Simulation summary

* BaSr2HgHf2Zr2O12 [C2], temperature: 300: HSE lattice thermal conductivity along the c axis at room temperature (BTE, HSE06) 1.52 W/(m·K)
* zinc-blende aluminum nitride, temperature: 300: HSE lattice thermal conductivity along the c axis at room temperature (BTE, HSE06) 313.60 W/(m·K) [experimental value: AlN (P63mc): thermal conductivity 285 W/(m K) (295 K)]
* Au2BaSiTe4 [I222, orthorhombic], temperature: 300: HSE lattice thermal conductivity along the c axis at room temperature (BTE, HSE06) 0.48 W/(m·K)
* Mg2GaAsN4 [I-4], temperature: 300: HSE lattice thermal conductivity along the c axis at room temperature (BTE, HSE06) 60.01 W/(m·K)
* Sn2GeO6 [P42/mnm, tetragonal], temperature: 300: HSE lattice thermal conductivity along the c axis at room temperature (BTE, HSE06) 32.99 W/(m·K)
* Li2O [P42/mnm], temperature: 300, grain: 20: HSE lattice thermal conductivity along the c axis at room temperature (BTE, HSE06) 29.71 W/(m·K)
* V2ZnK2O7 [P-421m, tetragonal], temperature: 300: HSE lattice thermal conductivity along the c axis at room temperature (BTE, HSE06) 0.57 W/(m·K)
* ScCaB3O7 [P21, monoclinic], temperature: 300: HSE lattice thermal conductivity along the c axis at room temperature (BTE, HSE06) 10.74 W/(m·K)
* Ta7Cu3O19 [C2, monoclinic], temperature: 300: HSE lattice thermal conductivity along the c axis at room temperature (BTE, HSE06) 2.84 W/(m·K)
* Ba3SiTe4Br2 [Cmc21, orthorhombic], temperature: 300: HSE lattice thermal conductivity along the c axis at room temperature (BTE, HSE06) 0.87 W/(m·K)
* Al4Zr3O12 [P4/nbm], temperature: 300: HSE lattice thermal conductivity along the c axis at room temperature (BTE, HSE06) 7.04 W/(m·K)
* ScRhTe [F-43m], temperature: 300: HSE lattice thermal conductivity along the c axis at room temperature (BTE, HSE06) 14.68 W/(m·K), Δκ_L/κ_L from natural to isotopically pure composition (HSE06, 300 K) 2.1 %
* GaAl3N4 [R3m], temperature: 300, grain: 20: HSE lattice thermal conductivity along the c axis at room temperature (BTE, HSE06) 64.66 W/(m·K)
* Cd2PI [I-42d, tetragonal], temperature: 300: HSE lattice thermal conductivity along the c axis at room temperature (BTE, HSE06) 0.62 W/(m·K)
* Mo2WZn2O8 [Cmc21, orthorhombic], temperature: 300: HSE lattice thermal conductivity along the c axis at room temperature (BTE, HSE06) 6.23 W/(m·K)
* MgAlAsSe [Pmm2], temperature: 300: HSE lattice thermal conductivity along the c axis at room temperature (BTE, HSE06) 15.22 W/(m·K)
* GeSi [R-3m, rhombohedral], temperature: 300: HSE lattice thermal conductivity along the c axis at room temperature (BTE, HSE06) 83.68 W/(m·K), Δκ_L/κ_L from natural to isotopically pure composition (HSE06, 300 K) 17.8 %
* Be2B2O5 [P21, monoclinic], temperature: 300: HSE lattice thermal conductivity along the c axis at room temperature (BTE, HSE06) 63.09 W/(m·K)
* Sc2S3 [C2/m], temperature: 300: HSE lattice thermal conductivity along the c axis at room temperature (BTE, HSE06) 4.49 W/(m·K)
* Al2Zr2GeO12B2 [C2, monoclinic], temperature: 300: HSE lattice thermal conductivity along the c axis at room temperature (BTE, HSE06) 8.94 W/(m·K)
* Ga2ZnGeN4 [I-42m, tetragonal], temperature: 300: HSE lattice thermal conductivity along the c axis at room temperature (BTE, HSE06) 89.98 W/(m·K)
* Nd2SiO5 [P21/c], temperature: 300: HSE lattice thermal conductivity along the c axis at room temperature (BTE, HSE06) 3.89 W/(m·K) [experimental value: thermal conductivity 2.26 W/(m K) (polycrystal, 295 K, hot disk)]
* RhGaO3 [P63/mmc, hexagonal], temperature: 300: HSE lattice thermal conductivity along the c axis at room temperature (BTE, HSE06) 31.88 W/(m·K)
* cristobalite-type boron arsenate, temperature: 300: HSE lattice thermal conductivity along the c axis at room temperature (BTE, HSE06) 35.18 W/(m·K)